Computed values

At the HSE06@PBE level, GaAlSeS (P3m1) (+2.4% biaxial strain in the (0001) plane, other dimensions held) shows a calculated band gap of 1.9 eV.
At the GFN1-xTB (tight binding) level, Bi2TeSe (P3m1) shows a V/N of 29 A^3/atom.
According to DFT (LDA), ZrPtS4 (P2/m) has a calculated band gap of 0.5 eV.
At the DFT-PBE level, Ag₅CuSn₂ (Pmm2, #25) (+1.5% axial strain in the [100] direction) shows a V/N of 19 A^3/atom.
According to PBE+U, Cs₂VO₃F (Pnma, #62) has a formation energy from the elements of -2.6 eV/atom.
According to optB88-vdW, ScNbCS (R3m) has a density of states within about 0.2 eV of the Fermi energy of 0.308 states/eV per atom and an avg. Fermi velocity v_F of 3.047 10⁵ m/s.
According to DFT-PBEsol, BaSrTi2O6 (R3m) (-2% biaxial strain in the (0001) plane) has a lowest zone-centre optic mode frequency (negative when imaginary) of 77.70 1/cm, an average ε_∞ of 6.380 and a directionally averaged long-wavelength refractive index of 2.526. As measured, Ba0.5Sr0.5TiO3 (alloy, Pm-3m) has an electronic permittivity of 5.37 (298 K, square of refractive index, film deposited at 0% OMR, refractive index squared) and a refractive index of 1.97 (film, at 800 nm).
At the DFT-PBEsol level, Li₂SbNbO₆ (P4/m, #83) shows a CBM effective mass of 0.35 m_e.
At the PET-OMat-S (machine-learned potential) level, ZrTi₄V₂N₇ (R3m, #160) ((0001) biaxial strain, ε = -1%) shows a V/N of 10 A^3/atom.
According to DFT-PBE, aluminum antimonide (-2% axial strain in the [111] direction) (remark: without LO-TO splitting) has a highest-frequency Γ mode without LO–TO splitting of 312 1/cm. In the lab, unstrained AlSb (F-43m) shows a highest zone-centre phonon of 319 cm⁻¹ (infrared reststrahlen reflectivity).
According to DFT-PBE, Ba₂Ag₂PBi (P6̄m2, #187) ((112̄0) biaxial strain, ε = +0.75%) (remark: doubtful) has a density of states within about 0.2 eV of the Fermi energy of 0.084 states/eV per atom.
According to DFT-PBE, InCu3O2 (P2) (+2.4% biaxial strain in the (001) plane) has a strain energy of 1.284 meV/atom and a ⟨σ_∥⟩ (tension positive) of 0.655 GPa.
At the DFT-PBE level, YSc₂AlN₄ (I4̄m2, #119) shows a calculated minimum direct band gap of 0.450 eV.
At the DFT-PBE level, EuCuO2 (R-3m) shows a V/N of 17 A^3/atom. In the lab, it shows a volume of 16.23 Å³/atom (diffraction).
At the DFT-r2SCAN level, ZrTaN₂ (P4/mmm, #123) (remark: doubtful: it includes the strain energy of another functional's geometry) shows a formation energy from the elements of -1.5 eV/atom.
At the DFT (LDA) level, alpha-cesium antimony chloride (P321, #150) shows a CBM effective mass of 0.86 m_e.